According to r2SCAN+rVV10, beta-Li$_3$PO$_4$ (remark: without LO-TO splitting) has a highest zone-center phonon frequency of 1056 cm⁻¹. In experiments on it, the highest zone-centre phonon is 1093 cm⁻¹ (powder, infrared absorption).

According to r2SCAN+rVV10, Zn$_2$MoO$_4$F$_2$ (C2, no. 5) (remark: without LO-TO splitting) has a highest zone-center phonon frequency of 876 cm⁻¹.

At the r2SCAN+rVV10 level, KCuZnS$_2$ (I$\bar{4}$m2, no. 119) (remark: without LO-TO splitting) shows a highest zone-center phonon frequency of 300 cm⁻¹.

At the r²SCAN level, LiMgVO$_4$ (Cmcm, no. 63) (remark: without LO-TO splitting) shows a highest zone-center phonon frequency of 919 cm⁻¹.

According to r2SCAN+rVV10, RbAsS₂ (C2/c) (remark: without LO-TO splitting) has a highest zone-center phonon frequency of 381 cm⁻¹.

According to HSE06, Li$_4$MoO$_5$ (P$\bar{1}$, no. 2) (remark: without LO-TO splitting) has a highest zone-center phonon frequency of 852 cm⁻¹.

At the HSE06 level, BiMgO(BO$_3$) (Pnma, no. 62) (remark: without LO-TO splitting) shows a highest zone-center phonon frequency of 1366 cm⁻¹.

At the r2SCAN+rVV10 level, Hg$_2$PdF$_4$ (Immm, no. 71) (remark: without LO-TO splitting) shows a highest zone-center phonon frequency of 496 cm⁻¹.

At the r2SCAN+D4 level, La$_2$CI$_2$ (R$\bar{3}$m, no. 166) (remark: without LO-TO splitting) shows a highest zone-center phonon frequency of 420 cm⁻¹.

At the r²SCAN level, CaTiF6 (Fm-3m) (remark: without LO-TO splitting) shows a highest zone-center phonon frequency of 654 cm⁻¹.

According to r²SCAN, KSnAs (P6$_3$mc, no. 186) (remark: without LO-TO splitting) has a highest zone-center phonon frequency of 219 cm⁻¹.

At the r²SCAN level, KAcO$_2$ (P6$_3$/mmc, no. 194) (remark: without LO-TO splitting) shows a highest zone-center phonon frequency of 410 cm⁻¹.

At the HSE06 level, CaBiO$_2$I (Cmcm, no. 63) (remark: without LO-TO splitting) shows a highest zone-center phonon frequency of 554 cm⁻¹.

According to HSE06+D3, PbFCl-type BiOBr (remark: without LO-TO splitting) has a highest zone-center phonon frequency of 485 cm⁻¹.

According to r²SCAN, La2MgZrO6 (P21/c) (remark: without LO-TO splitting) has a highest zone-center phonon frequency of 752 cm⁻¹.

According to r²SCAN, double perovskite Ba$_2$ZnMoO$_6$ (remark: without LO-TO splitting) has a highest zone-center phonon frequency of 779 cm⁻¹. When it is measured, the highest zone-centre phonon is 785 cm⁻¹ (powder, Raman).

At the r2SCAN+D4 level, ZrTi$_2$S$_6$ (C2/m, no. 12) (remark: without LO-TO splitting) shows a highest zone-center phonon frequency of 375 cm⁻¹.

According to r²SCAN, BiScKr$_2$F$_6$ (Fm$\bar{3}$m, no. 225) (remark: without LO-TO splitting) has a highest zone-center phonon frequency of 527 cm⁻¹.

At the r2SCAN+rVV10 level, alpha-RbN3 (I4/mcm) (remark: without LO-TO splitting) shows a highest zone-center phonon frequency of 2101 cm⁻¹. In the lab, RbN3 (I4/mcm) shows a highest zone-centre phonon of 2008 cm⁻¹ (infrared).

At the r2SCAN+rVV10 level, BaHSBr (P6$_3$mc, no. 186) (remark: without LO-TO splitting) shows a highest zone-center phonon frequency of 2698 cm⁻¹.

At the r2SCAN+rVV10 level, KAsF$_6$ (P3m1, no. 156) (remark: without LO-TO splitting) shows a highest zone-center phonon frequency of 691 cm⁻¹. When KAsF6 (R-3) is measured, the highest zone-centre phonon is 703 cm⁻¹ (powder, infrared absorption).

According to r²SCAN, Bi$_2$TeS$_2$ (P3m1, no. 156) (remark: without LO-TO splitting) has a highest zone-center phonon frequency of 241 cm⁻¹.

According to r2SCAN+rVV10, ZrNI (Ama2) (remark: without LO-TO splitting) has a highest zone-center phonon frequency of 644 cm⁻¹.

According to r2SCAN+rVV10, Mg$_3$BN$_3$ (P4/mmm, no. 123) (remark: without LO-TO splitting) has a highest zone-center phonon frequency of 1776 cm⁻¹.

At the r²SCAN level, HfOF$_2$ (P3$_1$21, no. 152) (remark: without LO-TO splitting) shows a highest zone-center phonon frequency of 905 cm⁻¹.

At the r2SCAN+rVV10 level, α-SnS (remark: without LO-TO splitting) shows a highest zone-center phonon frequency of 292 cm⁻¹.

At the r²SCAN level, Sr2ScO2(AsO4) (Cmc21) (remark: without LO-TO splitting) shows a highest zone-center phonon frequency of 867 cm⁻¹.

According to r²SCAN, NdAgTi$_2$O$_6$ (Cmcm, no. 63) (remark: without LO-TO splitting) has a highest zone-center phonon frequency of 804 cm⁻¹.

At the r²SCAN level, BaB2O4 (Pbcn) (remark: without LO-TO splitting) shows a highest zone-center phonon frequency of 1560 cm⁻¹.

According to GGA-PBEsol, β-PbO (remark: without LO-TO splitting) has a highest zone-center phonon frequency of 424 cm⁻¹.

According to r2SCAN+rVV10, LiBePdBr$_5$ (P2$_1$/m, no. 11) (remark: without LO-TO splitting) has a highest zone-center phonon frequency of 561 cm⁻¹.

At the r2SCAN+rVV10 level, rhombohedral SbI3 (R-3) (remark: without LO-TO splitting) shows a highest zone-center phonon frequency of 166 cm⁻¹. In experiments on it, the highest zone-centre phonon is 177 cm⁻¹ (powder, Au mode, dispersed in Nujol, infrared absorption).